Computed values

In4GaAlAs6 [Cm] by PET-MAD-S 1.6 (machine-learned potential) => elastic Debye temperature 265.0 K
CsPd2O3 [R-3m] by revTPSS => mean electron effective mass 3.94 m_e
TiPt2Pd [P4mm] by MACE-MPA-0 (machine-learned potential) => elastic constant C44 77.31 GPa, Poisson's ratio (Hill average) 0.368, longitudinal speed of sound in a polycrystal 4.411 km/s, transverse speed of sound in a polycrystal 2.016 km/s, elastic Debye temperature 271.5 K
HfVCSi [R3m], at 20 GPa by GGA-PBEsol => net magnetic moment 0.07 μB/atom
LiF [Fm-3m], at 10 GPa by r²SCAN => volume 7.1 Å³/atom; vs experiment: LiF (Fm-3m) at ambient pressure: volume 8.17 Å³/atom (diffraction)
ZnInAlO4 [Imma], [100]–[001] shear strain: +3.38% by r²SCAN (remark: doubtful) => hole mass (harmonic mean over directions) 1.376 m_e
anatase-type SnO2 by GGA-PBEsol (remark: without LO-TO splitting) => highest zone-center phonon frequency 722 cm-1; vs experiment: SnO2 (rutile, P42/mnm): highest zone-centre phonon 776 cm⁻¹ (B2g Raman)
ScInN2 [C2/m], -1% biaxial strain in the (001) plane by LDA => mean electron effective mass 0.42 m_e
Laves phase CsBi2 [Fd-3m] by LDA => volume 36.5 Å³/atom
LiBeAs [P63/mmc] by revPBE => formation energy -0.45 eV/atom
Re [Fm-3m] by PET-MAD-S 1.6 (machine-learned potential) => shear modulus (Hill average) 192.3 GPa, Young's modulus (Hill average) 474.2 GPa, elastic constant C11 517.7 GPa, elastic constant C12 185.3 GPa, elastic constant C44 212.0 GPa, Poisson's ratio (Hill average) 0.233; vs experiment: Re (P63/mmc): shear modulus 178 GPa; Re (hcp, P63/mmc): Young's modulus 460 GPa (293 K, in tension); Re (hexagonal, P63/mmc): Poisson's ratio 0.26 (polycrystal, derived from measured elastic moduli)
Zr4CoIr3Sb4 [P-43m], same cell size and shape as Ti4CoIr3Sb4 by LAK => theoretical smallest direct gap 1.704 eV